First-principles data

r2SCAN run on MgHfZrIn (P2/m) finished: average DOS within approximately ±0.4 eV of the Fermi level = 0.762 states/eV per atom, maximum zone-centre vibrational frequency of the computational cell = 272.1 cm^-1, ΔE_mix vs. P4/mmm MgZr₂In and P4/mmm MgHf₂In = -3.146 meV atom⁻¹
HISS run on Mg2La2Pd (I4/mmm) finished: atomic volume = 28.0 Å3/atom
WC run on MnFe₂Sn (Fm3̄m) (remark: not the ground state) finished: magnetic moment = 0.77 Bohr magnetons per atom; vs measured: MnFe2Sn (P63/mmc): saturation moment per atom = 1.468 μB (polycrystal, 10 K)
AM05 run on Ag₃TaSe₄ (P4̄3m) finished: electron band mass = 0.48 m₀